Task: estimate the DFT (r2SCAN) result for CrFeBa2F9 [P21].
Answer: highest spin magnetic moment among all atomic sites 3.680 Bohr magnetons

Task: estimate the PBE+U result for Al3CoEu8 [P63mc].
Answer: highest spin magnetic moment among all atomic sites 6.830 Bohr magnetons

Q: What does PBE0 give for SrMnSb2 [I-4m2] (at 8 GPa)?
A: The highest spin magnetic moment among all atomic sites is 4.192 Bohr magnetons.
When SrMnSb2 (orthorhombic Pnma) at ambient pressure is measured, the ordered moment is 4 μB (single crystal, for Mn, 80 K, single-crystal neutron diffraction).

Task: estimate the PBE+U result for CoTeO3 [Pnma].
Answer: highest spin magnetic moment among all atomic sites 2.730 Bohr magnetons

Task: estimate the DFT (r2SCAN) result for CrCuLi6F12 [R-3].
Answer: highest spin magnetic moment among all atomic sites 2.830 Bohr magnetons

Task: estimate the HSE03 result for MnSe [I-4m2].
Answer: highest spin magnetic moment among all atomic sites 4.432 Bohr magnetons

Task: estimate the DFT (r2SCAN) result for SnCo3Cs2F12 [R-3m].
Answer: highest spin magnetic moment among all atomic sites 2.750 Bohr magnetons

Q: What does DFT (r2SCAN) give for VFe2Cu3O6 [P-3m1]?
A: The highest spin magnetic moment among all atomic sites is 4.120 Bohr magnetons.

Task: estimate the DFT-LDA result for MnPSe3 [R-3].
Answer: highest spin magnetic moment among all atomic sites 3.744 Bohr magnetons
Experimentally, it has an ordered moment of 4.74 μB (for Mn, 4.2 K, neutron powder diffraction).

Task: estimate the PBE+U result for Ni5Mn2Ca2F18 [P-1].
Answer: highest spin magnetic moment among all atomic sites 4.670 Bohr magnetons

Q: What does DFT (PBE) give for MnTiSr2O6 [P4/mmm] (33% unlike-species pairs, P4/mmm ordering)?
A: The highest spin magnetic moment among all atomic sites is 2.505 Bohr magnetons.

Task: estimate the PBE+U result for Zn3Cu2Eu [Pnma].
Answer: highest spin magnetic moment among all atomic sites 6.750 Bohr magnetons

Task: estimate the DFT (PBE) result for V12LaB6 [R-3m].
Answer: highest spin magnetic moment among all atomic sites 0.000 Bohr magnetons

Q: What does DFT (PBE) give for AlRuLa2O6 [P4/mmm] (at a pressure of 7.5 GPa) (remark: doubtful)?
A: The highest spin magnetic moment among all atomic sites is 0.000 Bohr magnetons.

Q: What does DFT (PBEsol) give for K2MnF4 [I4/mmm] (+1.5% uniaxial strain along [110], other dimensions held)?
A: The highest spin magnetic moment among all atomic sites is 4.381 Bohr magnetons, the elastic strain energy is 0.426 meV/atom and the uniaxial stress (+ tensile, − compressive) is 0.970 GPa.
When unstrained K2MnF4 (K2NiF4 type, I4/mmm) is measured, the ordered moment is 4.54 μB (single crystal, for Mn, 4.2 K, neutron scattering).

Task: estimate the HSE03 result for Ge2VSbTe5 [P3m1].
Answer: highest spin magnetic moment among all atomic sites 2.102 Bohr magnetons

Q: What does DFT (r2SCAN) give for Co3TeO6 [R3] (remark: not the ground state)?
A: The highest spin magnetic moment among all atomic sites is 2.537 Bohr magnetons.
Experiment gives Co3TeO6 (R3) an ordered moment of 2.87 μB (for Co, 1.5 K, neutron powder diffraction).

Task: estimate the PBE+U result for Mn4O3F9 [C2].
Answer: highest spin magnetic moment among all atomic sites 3.850 Bohr magnetons

Q: What does DFT (PBE) give for inverse spinel Fe3O4 (remark: not the ground state)?
A: The highest spin magnetic moment among all atomic sites is 3.876 Bohr magnetons.
Measurements on it find an ordered moment of 3.6 μB (single crystal, for Fe, 298 K, B (octahedral) site, possibly 1.2% Ti, room temperature uncertain).

Task: estimate the AM05 result for ZnMn3SSe3 [Pm].
Answer: highest spin magnetic moment among all atomic sites 4.340 Bohr magnetons

Q: What does DFT-LDA give for Sn2V2S7Se [P3m1]?
A: The highest spin magnetic moment among all atomic sites is 1.079 Bohr magnetons.

Q: What does PBE+U give for NbCrCa2O6 [P21/m]?
A: The highest spin magnetic moment among all atomic sites is 2.880 Bohr magnetons.

Task: estimate the PBE+U result for Sr5NiCr4O14 [C2/m].
Answer: highest spin magnetic moment among all atomic sites 2.850 Bohr magnetons

Q: What does DFT (r2SCAN) give for MnCu2O3 [Pmmn]?
A: The highest spin magnetic moment among all atomic sites is 4.420 Bohr magnetons.